Calculated properties

1. cubic calcium disilicide (P4332), in the unit cell of SrSi2: r2SCAN (remark: without LO-TO splitting) highest zone-center phonon 398 cm⁻¹; vs experimental value: unstrained CaSi2 (layered Zintl phase, R-3m): highest zone-centre phonon = 415 cm⁻¹ (powder, Raman spectroscopy)